Simulation summary

DD-RSH-CAM with spin-orbit coupling gives orthorhombic perovskite SrHfO3 [Pnma] a calculated excess of the smallest direct bandgap over the fundamental bandgap at the DD-RSH-CAM level of 0.03 eV. G0W0@r²SCAN (with r²SCAN's spin-orbit coupling added) gives AgMg2InS4 [Cm] a calculated lowest direct G₀W₀ quasiparticle gap including SOC of 2.02 eV and a lowest direct bandgap relative to the fundamental bandgap (one-shot GW with spin-orbit interaction) of 0.01 eV. DFT (r2SCAN) gives UNi6Ge4 [P-6m2] a largest local moment of 2.26 μB, a saturation magnetic polarisation J_s of 0.27 T and an abs((N_↑ − N_↓)/(N_↑ + N_↓)) at E_F of 37 %. DFT (r2SCAN) gives La7Tl3N2 [Cmmm] a ΔH_f of -0.9 eV atom⁻¹. As measured, the (111) surface of Cu2O (Pn-3m) has an ionisation energy of 5.62 eV (cuprite, simple cubic, (111) face, 300 K, photoemission with 6 eV laser light). DFT (r2SCAN) predicts that cuprite Cu2O(111) surface has a VBM depth below vacuum of 5.0 eV. DFT (r2SCAN) gives V32N3(10-2) surface [P2/m] a surface formation energy of 2.6 J/m^2. DFT (r2SCAN) predicts that BaRh2Si2 [P21/c] has an average volume per atom of 20 Å³/atom. DFT (r2SCAN) gives LiPd3Si2 [Imm2] a calculated band gap of 0.0 eV.